DFT results

Calculations on orthorhombic Ba5In4Te4S7 (space group Imm2, orthorhombic) with PBEsol yield a volume of 31 Å³/atom. In the lab, Ba5In4Te4S7 (Imm2) shows a volume of 31.43 Å³/atom (293 K, diffraction).